Calculated properties

At the DFT-HSE06 level, the (100) face of IrF4 (iridium(IV) fluoride) (Fdd2) (slab thickness = 11.7 Å) shows a largest on-site spin moment of 1.544 Bohr magnetons.
At the DFT-PBEsol level, UBi (Fm-3m) shows an atomic volume of 30.4 A^3/atom. Experiment gives UBi (Fm-3m) a volume of 32.22 Å³/atom (diffraction).
At the DFT-r2SCAN level, intermetallic Rh5Cu (P4/mmm) shows a lattice parameter a of 2.690 angstrom, a c-axis lattice parameter of 11.12 angstrom, a volumetric mass density of 11.93 g/cm³, a mean NN distance of 2.642 angstrom and a min. internuclear distance of 2.616 angstrom.
According to LDA (VWN), the (111) surface of Rb2ReCl6 (Fm-3m) (23.0 Å film) (remark: not the ground state; doubtful: it includes the strain energy of another functional's geometry) has a γ_surf of 0.11 J m⁻².
At the DFT-r2SCAN level, the (11-20) face of Mn2IrN (manganese iridium nitride) (P-6m2) (slab thickness = 6.6 Å) (remark: doubtful: the cells may be in different spin or electronic states, so their differences needn't come from the stated change) shows a total magnetic moment per atom of 1.27 μ_B/atom.
According to OFR2, a strontium substitutional on barium (SrBa) in BaPtAuAs2 (barium platinum gold arsenide) (Cmme) (1/6 substitution) has a density of states within about 0.4 eV of the Fermi energy of 0.301 states/eV per atom.
At the PBE0 level, BaRh4SO7 (Cm) (close pair) (remark: doubtful: the moment doesn't fit the electron count, so bands are partly filled on this k-mesh) shows a theoretical largest gap near EF of 0.256 eV, a theoretical occupied-unoccupied gap of 0.000 eV, a net spin magnetic moment per cell of 1.5 Bohr magnetons and a largest on-site spin moment of 0.221 Bohr magnetons.
According to DFT-PBEsol, a cadmium substitutional on gallium (CdGa) (next to 1 Ga and 3 Se) in a sheet of Ga3TeSeS (1/18 substitution) (remark: doubtful: the k-mesh, or the interpolation on it, may be too coarse) has an E_vac − EF of 5.21 eV.
At the PBEsol+DMFT level, intermetallic Ti5MnRh6 (P2/m) shows a long-time d-shell moment in the paramagnet (maximum over sites) of 3.802 Bohr magnetons and a maximum instantaneous local moment of a d shell of 3.921 Bohr magnetons.
At the DFT-r2SCAN level, a neutral gallium antisite on the aluminum site (GaAl) (site 2 of 2) in ordered Ga0.25Al0.75As (I-42m) (relative to the pure elements, supercell of 32 atoms) shows an energy of formation of 0.36 eV.
According to DFT-PBEsol, a neutral tantalum vacancy (VTa) in TaSiC2 (R3m) (relative to the pure elements, supercell of 28 atoms) has an energy of formation of 3.78 eV.
At the DFT-r2SCAN level, Y3MnAl3Si2 (P-62m) (remark: not the ground state; doubtful) shows an enthalpy of formation of -0.67 eV per atom.
According to r²SCAN+D3(BJ), a neutral selenium vacancy (VSe) (site 3 of 3) in Hf2Zr2S5Se3 (Pm) (relative to the pure elements, supercell of 24 atoms) has an energy of formation of 3.75 eV.
According to DFT (LDA), a chlorine substitutional on sulfur (Cl_S) (site 2 of 4) in NbWV2S8 (niobium tungsten vanadium sulfide) (Imm2) (1/16 substitution) has a density of states within about 0.4 eV of the Fermi energy of 0.583 states/eV per atom, a net spin magnetic moment per cell of 0.005 Bohr magnetons and a largest on-site spin moment of 0.002 Bohr magnetons.
According to DFT-PBEsol, a silver substitutional on zirconium (AgZr) in ZrO2 (zirconium oxide) (Pca21) (1/8 substitution) has a net spin magnetic moment per cell of 1 Bohr magnetons and a largest on-site spin moment of 0.328 Bohr magnetons.
At the DFT-r2SCAN level, a nitrogen substitutional on oxygen (NO) (site 2 of 3) in Sn5O6 (tin oxide) (P21/c) (1/24 substitution) (remark: doubtful: it includes the strain energy of another functional's geometry) shows a substitution energy of 4.54 eV.
At the DFT-PBEsol level, Heusler Co2FeSi shows a theoretical Eg of 0.00 eV.
According to DFT-r2SCAN, a boron substitutional on nitrogen (BN) (site 2 of 3) in Ti2W3N5 (titanium tungsten nitride) (P-6m2) (1/20 substitution) has a lattice parameter a of 2.873 angstrom, a c-axis lattice parameter of 14.04 angstrom, an average distance from the dopant site to its 6 nearest neighbors of 2.182 angstrom and a relative change in mean atomic volume of 0.802 %.
At the SCAN+rVV10 level, the (001) face of NaHF2 (sodium hydrogen fluoride) (Pnnm) (slab thickness = 5.2 Å) (remark: doubtful: it includes the strain energy of another functional's geometry) shows a γ_surf of 0.43 J m⁻².
According to DFT-r2SCAN, the TaTe2Br2 (010) surface (C2/m) (slab thickness = 12.5 Å) has a theoretical Eg of 0.00 eV.
According to DFT-HSE06, Pt substituting for Au in YAuAl (Pnma) (1 in 8) has a density of states within about 0.4 eV of the Fermi energy of 0.427 states/eV per atom.
According to DFT-r2SCAN, a tin substitutional on silicon (SnSi) in B20 nickel monosilicide (1/16 substitution) has a substitution energy of 1.65 eV.
According to DFT-PBEsol, Zr2Ge (P4/nmm) has an elastic stiffness c33 of 279.1 GPa, an elastic stiffness c44 of 70.56 GPa and an isotropic Poisson ratio (VRH) of 0.287.
According to DFT-HSE06, the HgZn4Se2Te3 (11-20) surface (R3m) (slab thickness = 6.3 Å) has a γ_surf of 0.23 J m⁻².
According to DFT-r2SCAN, Cu4PdO8 (copper palladium oxide) (F-43m) has a theoretical Eg of 0.00 eV.
At the DFT-PBEsol level, the intermetallic SrLa5In6 (100) surface (Immm) (slab thickness = 8.3 Å) shows a theoretical Eg of 0.00 eV.
At the HISS level, a neutral Co interstitial in Ba3Co4Ge4 (I-43m) (33-atom cell) (remark: doubtful: a missing or small moment may come from starting with too little spin, or none) shows a density of states within about 0.4 eV of the Fermi energy of 0.484 states/eV per atom.
According to DFT-r2SCAN, a hafnium substitutional on silver (HfAg) in φ-AgIn2 (1/8 substitution) (remark: doubtful: the k-mesh, or the interpolation on it, may be too coarse) has a lattice parameter a of 6.925 angstrom and a c-axis lattice parameter of 5.685 angstrom.
According to DFT-PBEsol, Sc4RhAu2Ag (R-3m) has a density of states within about 0.2 eV of the Fermi energy of 0.789 states/eV per atom.
According to DFT-PBEsol, an arsenic substitutional on tellurium (AsTe) in Ba2GeTe2F2 (P-4m2) (1/8 substitution) has a substitution energy of 1.16 eV.
According to DFT-r2SCAN, an aluminum substitutional on silicon (AlSi) in Cu2FeSiSe4 (Fmm2) (1/4 substitution) has a substitution energy of -1.08 eV.
At the DFT-r2SCAN level, the (110) face of Ru3B (ruthenium boride) (Cmcm) (slab thickness = 10.6 Å) shows an E_vac − EF of 4.44 eV.